Computed values

According to DFT (r2SCAN), Ga₂GeHf in I4/mmm has a volume of 17.1 Å³ per atom.
According to r²SCAN+rVV10, SnBiSb2 in R-3m has a volume of 29.9 Å³ per atom.
At the r²SCAN+rVV10 level, Cs2NaSmBr6 in Fm-3m shows a volume of 36.2 Å³ per atom.
According to r²SCAN+rVV10, Br₂Cl₄ReTl₂ in I4/mmm has a volume of 27.1 Å³ per atom.
At the r²SCAN+rVV10 level, C₁₂H₂₂CoO₆ in P1̄ shows a volume of 8.5 Å³ per atom. When it is measured, the volume is 9.69 Å³/atom (295 K, diffraction).
According to DFT (r2SCAN), CuGa in Pnma has a volume of 14.0 Å³ per atom.
At the DFT (r2SCAN) level, Ca₃Ga₂Mg in P4/mmm shows a volume of 26.4 Å³ per atom.
At the r²SCAN+rVV10 level, ordered In₀.₅Ga₀.₅Se₀.₅S₀.₅ in P3m1 shows a volume of 25.3 Å³ per atom.
According to DFT (r2SCAN), Mg3CuGa3 in C2/m has a volume of 18.2 Å³ per atom.
According to DFT (r2SCAN), CoGaLiNb in F4̄3m has a volume of 12.7 Å³ per atom.
According to DFT (r2SCAN), B₄Co₅Y₂ in Fmmm has a volume of 11.2 Å³ per atom.
According to DFT (r2SCAN), NbW₅ in Cmmm has a volume of 16.2 Å³ per atom.
According to r²SCAN+U, F₆Tl₂U in Immm has a volume of 19.0 Å³ per atom.
At the DFT (r2SCAN) level, PrMnB4 in Pbam shows a volume of 10.7 Å³ per atom.
At the r²SCAN+rVV10 level, Ga₂NiSe₄ in P3̄m1 shows a volume of 22.5 Å³ per atom.
At the DFT (r2SCAN) level, ScRh4Zn3 in R-3m shows a volume of 14.0 Å³ per atom.